{"compound": "Mg2ScTa", "space_group": "Pmm2, no. 25", "system": "biaxially strained by -2% in the (001) plane", "method": "GGA-PBEsol", "lattice constant a [angstrom]": 2.843, "b-axis length [angstrom]": 5.169, "unit cell dimension c [angstrom]": 5.388, "ρ [g/cm3]": 5.756, "avg. NN distance r_NN [angstrom]": 2.843, "shortest bond length from Ta to its first coordination sphere [angstrom]": 2.843}
{"compound": "KNaZn2F6", "space_group": "Fm-3m", "system": "+3% uniaxial strain along [001]", "method": "HSE06@PBE", "calculated band-gap energy [eV]": 5.8}
{"compound": "ordered Ge0.125Si0.875", "space_group": "Cm, no. 8", "system": "under 1.5 GPa", "method": "GGA-PBEsol", "lattice constant a [angstrom]": 12.73, "b-axis length [angstrom]": 3.842, "unit cell dimension c [angstrom]": 6.648, "ρ [g/cm3]": 2.792, "avg. NN distance r_NN [angstrom]": 2.342, "shortest bond length from Si to its first coordination sphere [angstrom]": 2.332}
{"compound": "SnGeS2Se2", "system": "sheet", "method": "GGA-PBEsol", "remark": "doubtful", "effective mass of electrons [m0]": 0.36}
{"compound": "Co6PtNi", "space_group": "P-6m2", "system": "+1% uniaxial strain along [11-20]", "method": "EAM (force field)", "cell volume per atom [Å³/atom]": 11}
{"compound": "iron monosilicide", "space_group": "P213, no. 198", "system": "lattice fixed to that of OsSi", "method": "r²SCAN", "electronic DOS in a window of about ±0.2 eV centered on the Fermi energy [states/eV per atom]": 0.769, "spin polarisation in the vicinity of the Fermi level [%]": -44.56, "max. atomic spin moment m_s [μ_B]": 2.022}
{"compound": "ordered Zr0.5Ti0.5O2", "space_group": "I-4m2, no. 119", "system": "biaxially strained by +3% in the (001) plane", "method": "GGA-PBE", "lowest optical phonon frequency at Γ (imaginary shown as negative) [1/cm]": -260.3, "mean electronic dielectric constant ε_∞": 5.660}
{"compound": "HfVO4", "space_group": "P-4m2, no. 115", "method": "SCAN", "magnetic moment per atom [Bohr magnetons per atom]": 0.2}
{"compound": "ordered W0.6Mo0.4", "space_group": "Fmmm, no. 69", "system": "biaxially strained by -1.2% in the (100) plane", "method": "GGA-PBEsol", "longest Mo–neighbour distance in the first coordination sphere [angstrom]": 2.712, "strain along the (100) plane normal [%]": 0.892}
{"compound": "Cs2LiCoF6", "space_group": "R-3m, no. 166", "system": "biaxially strained by +2% in the (0001) plane", "method": "GGA-PBEsol", "strain along the (0001) plane normal [%]": -0.962}
{"compound": "CdInAlO4", "space_group": "R3m, no. 160", "method": "MACE-MPA-0 (machine-learned potential)", "second-order elastic constant C44 [GPa]": 30.21, "isotropic Poisson ratio (VRH)": 0.366, "longitudinal sound velocity v_l (polycrystalline) [km s⁻¹]": 5.796, "S-wave velocity of the polycrystalline material [km s⁻¹]": 2.661, "Debye temperature from elastic constants [K]": 382.8}
{"compound": "BaSrZrSnO6", "space_group": "F-43m, no. 216", "system": "biaxially strained by +1.2% in the (001) plane", "method": "r²SCAN", "calculated band-gap energy [eV]": 4.8}
{"compound": "Mg2ZnO3", "space_group": "P-3m1, no. 164", "system": "(0001) in-plane biaxial strain of +1.5%, no out-of-plane cell relaxation", "method": "GW (G0W0 from PBE)", "calculated minimum direct band gap [eV]": 4.891}
{"compound": "Au3Se2", "space_group": "P-421m, no. 113", "method": "GGA-PBEsol", "formation energy per atom [eV atom⁻¹]": 0.1}
{"compound": "MgGe2HfO5", "space_group": "P3m1, no. 156", "method": "r²SCAN", "remark": "doubtful: it includes the strain energy of another functional's geometry", "formation energy per atom [eV atom⁻¹]": -2.0}
{"compound": "ordered In0.8Ga0.2As0.2Sb0.8", "space_group": "R-3m, no. 166", "system": "under 0.5 GPa", "method": "PET-OMat-S (machine-learned potential)", "cell volume per atom [Å³/atom]": 27}
{"compound": "TiTaCo3Al3", "space_group": "Pmm2, no. 25", "system": "under 6 GPa", "method": "GGA-PBEsol", "lattice constant a [angstrom]": 3.585, "b-axis length [angstrom]": 3.762, "unit cell dimension c [angstrom]": 7.607, "ρ [g/cm3]": 7.875, "avg. NN distance r_NN [angstrom]": 2.531, "shortest bond length from Ta to its first coordination sphere [angstrom]": 2.606}
{"compound": "HgGeSe2", "space_group": "Pmn21, no. 31", "system": "biaxially strained by -2.4% in the (001) plane", "method": "PET-MAD-S 1.6+D3(BJ) (machine-learned potential)", "remark": "doubtful: it relaxed to a cell whose proportions differ from the given one's by over 8%", "elastic strain energy [meV/atom]": 4.911, "mean biaxial stress (tension positive) [GPa]": -1.365}
{"compound": "ordered Cd0.25Zn0.75O", "space_group": "Cm, no. 8", "system": "+2% axial strain along [100] at fixed cross-section", "method": "GGA-PBE", "avg. NN distance r_NN [angstrom]": 2.039, "shortest bond length from Zn to its first coordination sphere [angstrom]": 1.991, "longest Zn–neighbour distance in the first coordination sphere [angstrom]": 2.078}
{"compound": "ordered Hf0.5Zr0.5MoN2", "space_group": "P-6m2, no. 187", "system": "biaxially strained by +1% in the (0001) plane", "method": "GGA-PBE", "lattice constant a [angstrom]": 2.994, "unit cell dimension c [angstrom]": 23.27, "ρ [g/cm3]": 9.515, "avg. NN distance r_NN [angstrom]": 2.220, "shortest bond length from Hf to its first coordination sphere [angstrom]": 2.321, "longest Hf–neighbour distance in the first coordination sphere [angstrom]": 2.322}
{"compound": "N-phase sodium niobate", "system": "+1.5% [0001] uniaxial strain", "method": "GGA-PBE", "elastic strain energy [meV/atom]": 1.144, "σ (uniaxial, tension positive) [GPa]": 2.193}
{"compound": "ordered In0.5Ga0.5N", "space_group": "P-4m2, no. 115", "system": "biaxially strained by -1% in the (001) plane", "method": "GGA-PBEsol", "lowest optical phonon frequency at Γ (imaginary shown as negative) [1/cm]": 143.7}
{"compound": "MnFeNi6", "space_group": "P4/mmm", "method": "GGA-PBE", "cell volume per atom [Å³/atom]": 11}
{"compound": "dibarium nitride", "space_group": "R-3m, no. 166", "method": "GGA-PBE", "basal-plane ρλ [10⁻¹⁶ Ω m²]": 25.25, "ρ_0λ along c [10⁻¹⁶ Ω m²]": 126.9}
{"compound": "copper cobalt tin sulfide", "space_group": "Fmm2, no. 42", "system": "biaxially strained by -1% in the (001) plane", "method": "PET-OMat-S+D3(BJ) (machine-learned potential)", "cell volume per atom [Å³/atom]": 19, "experiment": "unstrained Cu2CoSnS4 (I-42m): volume 19.63 Å³/atom (diffraction)"}
{"compound": "TaW2", "space_group": "Fmmm, no. 69", "method": "PW91", "electronic DOS in a window of about ±0.2 eV centered on the Fermi energy [states/eV per atom]": 0.456, "⟨v_F⟩ [10⁵ m/s]": 7.575}
{"compound": "GeSi2O6", "space_group": "C2", "system": "+2% uniaxial strain along [100]", "method": "GGA-PBE", "remark": "without LO-TO splitting", "highest Γ-point phonon frequency [1/cm]": 1083}
{"compound": "Sc2LaAlO6", "space_group": "R3", "method": "r²SCAN", "formation energy per atom [eV atom⁻¹]": -3.7}
{"compound": "nickel disilicide", "space_group": "Fm-3m, no. 225", "system": "-2.4% axial strain along [001] at fixed cross-section", "method": "LDA", "lowest optical phonon frequency at Γ (imaginary shown as negative) [1/cm]": 325.4}
{"compound": "Ga3AlN4", "space_group": "P-43m", "system": "-0.5% uniaxial strain along [111]", "method": "PET-OMAD-S (machine-learned potential)", "elastic strain energy [meV/atom]": 0.324, "σ (uniaxial, tension positive) [GPa]": -1.799}
{"compound": "KBi2TaO6", "space_group": "P4mm, no. 99", "method": "GGA-PBE", "cell volume per atom [Å³/atom]": 15}
{"compound": "Pb6S3SeTe2", "space_group": "C2/m, no. 12", "method": "rev-vdW-DF2", "formation energy per atom [eV atom⁻¹]": -0.6}